Compound; Symmetry; System; Theory; Result; expt.
BaAl4; I4/mmm, tetragonal; -; PBE+D3(BJ); volume 23 Å³ per atom; -
HfW3Mo2N6; P-3m1, trigonal; -; PBEsol; "lattice constant a 2.855 Å; lattice constant c 17.21 Å; density 13.74 g/cm³; mean distance to the nearest neighbour 2.174 Å; shortest distance from Mo to its first shell of neighbours 2.173 Å; longest distance from Mo to its first shell of neighbours 2.178 Å"; -
Ga2AlAs2Sb; Imm2, orthorhombic; -2.25% uniaxial strain along [100]; PET-OMAD-S (machine-learned potential); volume 24 Å³ per atom; -
magnesium ferrite (MgFe2O4); I41/amd, tetragonal; -2.4% uniaxial strain along [100]; PBEsol; volume 11 Å³ per atom; unstrained MgFe2O4 (P4122): volume 9.98 Å³/atom (diffraction)